Computed values

DFT (LDA) gives ScHfMo₄ in F4̄3m (pressure: 2.5 GPa) a volume of 16.9 Å³/atom. DFT (r2SCAN) gives SrAg₂Zn₂ in I4/mmm an electronic density of states near the Fermi level (within about 0.2 eV) of 0.444 states/eV per atom, a Drude plasma energy ħω_p averaged over directions of 5.889 eV, a ħω_p,ab of 6.003 eV, a bare c-axis plasma frequency ωp,c of 5.653 eV, a direction-averaged resistivity scaling figure of merit (ρ0λ) of 12.45 10⁻¹⁶ Ω m² and a (ρλ)_ab of 11.71 10⁻¹⁶ Ω m². mTASK gives InLaTe₂ in R3m a reciprocal of the direction-averaged inverse hole effective mass of 0.255 m_e. DFT (r2SCAN) predicts that wolframite-type nickel molybdate in P2/c ([100] axis strained uniaxially by -2.4%) (remark: not the ground state) has a min. optical phonon freq. at Γ (imag. as negative) of 108.8 1/cm. HSEsol gives InAlAsSb in P2221 a computed direct band gap of 0.854 eV. DFT (PBEsol) gives Zn2SiO4 in I-42m (remark: doubtful: two programs disagree under PBEsol) a κph ∥ c at 300 K of 23.36 W/mK. hybrid DFT (HSE06) gives Ba2In2O5 in Ima2 a volume of 17.0 Å³/atom. Experiment gives Ba2In2O5 (Ima2) a volume of 16.97 Å³/atom (diffraction). r2SCAN+D3(BJ) gives Fr₂CsBiH₂F₄ in I4/mmm (remark: without LO-TO splitting) a maximum zone-center phonon frequency (no LO-TO splitting) of 1292 1/cm. HSEsol gives Sc₂PSe in P4/mmm (same cell size and shape as Sc₂AsSe) an electronic density of states near the Fermi level (within about 0.2 eV) of 0.311 states/eV per atom and an average Fermi velocity of 7.631 10⁵ m/s. LAK predicts that MgCd₂Se₃ in Cmc2₁ has a computed direct band gap of 2.146 eV. DFT (r2SCAN) predicts that LaPt₄Zn in P6̄m2 has an electronic density of states near the Fermi level (within about 0.2 eV) of 0.608 states/eV per atom, a Drude plasma energy ħω_p averaged over directions of 3.880 eV, a ħω_p,ab of 3.498 eV, a bare c-axis plasma frequency ωp,c of 4.550 eV, a direction-averaged resistivity scaling figure of merit (ρ0λ) of 14.79 10⁻¹⁶ Ω m² and a (ρλ)_ab of 17.88 10⁻¹⁶ Ω m². WC predicts that LiIrSe₂ in R3̄m (biaxial ε∥ = +1.5%, (112̄0) plane) has a volume of 18.7 Å³/atom. PBE0 gives LiFeF₄ in Cmmm (remark: doubtful: the result may have an error that comes from the set-up or the analysis) a largest on-site spin moment of 4.224 μ_B. DFT (LDA) predicts that Rb₂HCl in P4/mmm has a polycrystalline shear wave velocity of 1.839 km s⁻¹ and a ΘD (elastic) of 196.1 K. DFT (r2SCAN) gives ordered GeSe₀.₅Te₀.₅ in I4̄2d an E_f of 0.20 eV/atom. hybrid DFT (HSE06) predicts that ZnSc₃Ru₂ in P4/mmm has an electronic density of states near the Fermi level (within about 0.2 eV) of 0.547 states/eV per atom.